DFT results

HSE gives ordered Ga0.4Al0.6N in Imm2 (under +6.75% shear between [001] and [100]) a computed E_g of 4.18 eV. As measured, Ga0.4Al0.6N (alloy, wurtzite, P63mc) has a band gap of 4.72 eV (film, 295 K, optical transmission).
HSE06+D3(BJ) predicts that C8H18N2Te4 in C2/m (under 2 GPa) has a computed E_g of 0.82 eV.
DD-RSH-CAM gives PbMgS2 in Pmc2_1 a computed E_g of 3.09 eV.
HSE gives Hf2LaMg3 in P4/mmm (remark: doubtful: it relaxed to a cell whose proportions differ from the given one's by over 8%) a computed E_g of 0.00 eV.
HSE predicts that Co2GdGe2 in I4/mmm (remark: not the ground state) has a computed E_g of 0.00 eV.
HSE predicts that Pd2TeSeS2 in P1 (P1 ordering, 56% unlike pairs) has a computed E_g of 1.05 eV.
HSE gives Hg3HfSe2Br6 in P21/c (+2.25% shear strain between [100] and [010]) a computed E_g of 3.08 eV.
r2SCANh predicts that C4Cl6 in R-3m (under 4.5 GPa) has a computed E_g of 4.74 eV.
MS0 gives C14H8N2Se3 in Pca2_1 (under 8 GPa) a computed E_g of 1.20 eV.
HSE gives In3ScS6 in R-3 (-1% isotropic strain within the (10-10) plane) a computed E_g of 2.19 eV.
HSE12s gives NbZrSe3Te in Pm a computed E_g of 0.00 eV.
HSE gives SnPb4Se5 in R-3m a computed E_g of 0.52 eV.
LDA gives Mg5CdSe6 in P3m1 a computed E_g of 1.65 eV.
GW (G₀W₀@r2SCAN) predicts that SnIBr2 in C2/m (-3% biaxial strain in the (001) plane) has a computed E_g of 4.10 eV.
PBEsol+DMFT gives Pt3FeMn4 in Pmmm a computed E_g of 0.00 eV.
LDA predicts that CuO in Cmce (+0.75% shear strain between [010] and [100]) has a computed E_g of 0.00 eV.